Computed values

Within r2SCAN+SOC, Fr2AsOCl4F (space group I4mm) (-1.6% uniaxial strain along [001]) is found to have a mean atomic volume of 29.5 Å^3/atom. Within LDA, TiCoSi (space group P4/nmm) (at 5 GPa) is found to have a mean atomic volume of 12.3 Å^3/atom. zinc blende GaAs (space group F-43m) was studied in GFN1-xTB (tight binding), where its mean atomic volume equals 24.1 Å^3/atom. Experimentally, it has a volume of 22.59 Å³/atom (diffraction). Zr2CoIr3In2 (space group C222) (+2% biaxial strain in the (010) plane) was studied in PBEsol, where its mean atomic volume equals 16.6 Å^3/atom. Within PET-OMat-S+D3(BJ) (machine-learned potential), K4CaSnSe2Te2 (space group Pm) is found to have a mean atomic volume of 40.1 Å^3/atom. WCrN (space group P4/nmm) was studied in HSE12s, where its mean atomic volume equals 10.3 Å^3/atom. Within mBEEF, Sc2SSe2 (space group Immm) (at 1 GPa) is found to have a mean atomic volume of 23.4 Å^3/atom. Rb4PdPtH4 (space group Cmmm) was studied in mBEEF, where its mean atomic volume equals 24.9 Å^3/atom. AlAs (space group P42/mnm) was studied in LDA, where its mean atomic volume equals 23.5 Å^3/atom. Experiment gives AlAs (F-43m) a volume of 22.67 Å³/atom (diffraction). HfTaAu (space group P4/nmm) was studied in HSE06, where its mean atomic volume equals 19.0 Å^3/atom. Within HSE03, NbPd2 (space group Immm) is found to have a mean atomic volume of 15.5 Å^3/atom. Within PET-OMAD-S+D3(BJ) (machine-learned potential), epsilon-InSe (space group P-6m2) is found to have a mean atomic volume of 27.3 Å^3/atom. ScZrTi2As2 (space group I4mm) was studied in r2SCAN, where its mean atomic volume equals 17.7 Å^3/atom. TaNbV2Al2 (space group Imm2) was studied in r2SCAN, where its mean atomic volume equals 15.5 Å^3/atom. spinel Mg2SiO4 was studied in SCAN, where its mean atomic volume equals 9.3 Å^3/atom. Experiment gives it a volume of 9.36 Å³/atom (diffraction). Within PBEsol, CdHg2SnTe4 (space group I-4) is found to have a mean atomic volume of 36.9 Å^3/atom. Within HSE06, CuPd (space group P3m1) is found to have a mean atomic volume of 13.6 Å^3/atom. When CuPd (Pm-3m) is measured, the volume is 13.34 Å³/atom (diffraction). Sr2YScAg4Zn2 (space group C222) was studied in HSE06, where its mean atomic volume equals 25.3 Å^3/atom. Within EAM (force field), CuAl5 (space group P-1) is found to have a mean atomic volume of 15.9 Å^3/atom. Ir2PdMg3 (space group Cmmm) was studied in r2SCAN, where its mean atomic volume equals 15.0 Å^3/atom. Within r2SCAN+D3(BJ), Ag2GaBSe2S2 (space group C2) is found to have a mean atomic volume of 19.9 Å^3/atom. Within r2SCAN, Ge4SSe2Te (space group P4mm) is found to have a mean atomic volume of 23.6 Å^3/atom. Within SevenNet-l3i5+D3(BJ) (machine-learned potential), NaAcSbH (space group P-6m2) (+2% uniaxial strain along [0001]) is found to have a mean atomic volume of 22.7 Å^3/atom. LaIrCo2 (space group C2/m) was studied in r2SCAN, where its mean atomic volume equals 19.1 Å^3/atom. Within rVV10, TlNbOBr4 (space group C2) (at 1 GPa) is found to have a mean atomic volume of 26.4 Å^3/atom. CsBaBr3 (space group Pnma) was studied in HSE06, where its mean atomic volume equals 42.6 Å^3/atom. Within PBEsol, BaGa4Al3 (space group P4/mmm) is found to have a mean atomic volume of 21.1 Å^3/atom. Mg4S2SeTe (space group Cm) was studied in MACE-MPA-0 (machine-learned potential), where its mean atomic volume equals 26.9 Å^3/atom. Within LDA, InGaB2As3Sb (space group Cm) is found to have a mean atomic volume of 19.5 Å^3/atom. Sc2RuPd (space group P4/mmm) was studied in HISS, where its mean atomic volume equals 17.0 Å^3/atom. Within PBEsol, CdSiPBi (space group I212121) is found to have a mean atomic volume of 26.2 Å^3/atom. Within r2SCAN, Pb3GeSe4 (space group R-3m) is found to have a mean atomic volume of 27.6 Å^3/atom.